DFT results

trigonal Ge1 Si2 Sn3 (P3m1, #156), neutral Sn vacancy defect (next to 3 Ge and 1 Sn), 24-atom host supercell, chemical potentials taken from the elemental phases / SevenNet-0 (machine-learned potential) / defect formation energy 1.45 eV
2H-MoTe2 (P63/mmc) / rev-vdW-DF2 / energy of formation -0.25 eV/atom; vs measured: MoTe2 (P21/m): formation enthalpy = -84 kJ/mol (powder, 298.15 K, quoted from O'Hare and Hope)
hexagonal Pd5 Sr1 (P6/mmm, #191), La atom occupying a Sr lattice site, 1/6 substitution / DFT (r2SCAN) / density of states within about 0.4 eV of the Fermi level 0.788 states/eV per atom
trigonal Ga1 In1 Se1 Te1 (P3m1, #156), nanosheet, number of layers: 3 / HSE06@PBE (remark: doubtful) / ionization energy 5.55 eV
trigonal C1 Nb4 P3 (P3m1, #156), neutral Nb vacancy defect (site 7 of 8), 48-atom host supercell, chemical potentials taken from the elemental phases / DFT (r2SCAN) / defect formation energy 1.49 eV
trigonal As2 Sr1 Zn2 (P-3m1, #164), (11-20) facet, t_film = 8.5 Å / DFT-PBE / theoretical band gap 0.78 eV
trigonal As1 Cd2 I1 (P3m1, #156), nanosheet, 1-layer slab / DFT (LDA) (remark: doubtful) / ionization energy 4.37 eV
niobium disulphide, neutral S vacancy defect in a sheet, 36-atom supercell, S-rich conditions / DFT (LDA) (remark: doubtful: it includes the strain energy of another functional's geometry) / defect formation energy 1.86 eV
C11b FeAl2, (110) facet, t_film = 4.2 Å / MEAM (force field) / surface energy 1.03 J/m2
orthorhombic ordered PdGe0.5Si0.5 (Pmc21, #26) / MACE-MPA-0 (machine-learned potential) / volume 15.5 Å³/atom
tetragonal zirconium oxide, (100) facet, t_film = 7.2 Å / HSE06@PBE / theoretical band gap 5.39 eV; vs measured: bulk ZrO2 (tetragonal, P42/nmc): band gap = 5.8 eV
monoclinic Al2 Ga1 In1 P4 (Pm, #6) / DFT-PBEsol / bulk modulus 80 GPa
tetragonal zinc tin antimonide (I-42d, #122), (110) facet, t_film = 9.0 Å / DFT (r2SCAN) / electron affinity 4.49 eV
CaN2 (I4/mmm), O substituting for N, 1 in 16 / DFT (LDA) / density of states within about 0.4 eV of the Fermi level 0.465 states/eV per atom
monoclinic B4 Co1 Fe2 Ni1 (Pm, #6) / DFT-PBEsol / density of states within about 0.4 eV of the Fermi level 0.564 states/eV per atom / spin polarisation near the Fermi level -39.57 % / largest spin moment on one atom 0.709 μB
trigonal ordered MoS1.25Se0.75 (P3m1, #156), neutral Se vacancy defect (site 3 of 3), 36 atoms per supercell / DFT (LDA) / theoretical gap between filled and empty levels 0.107 eV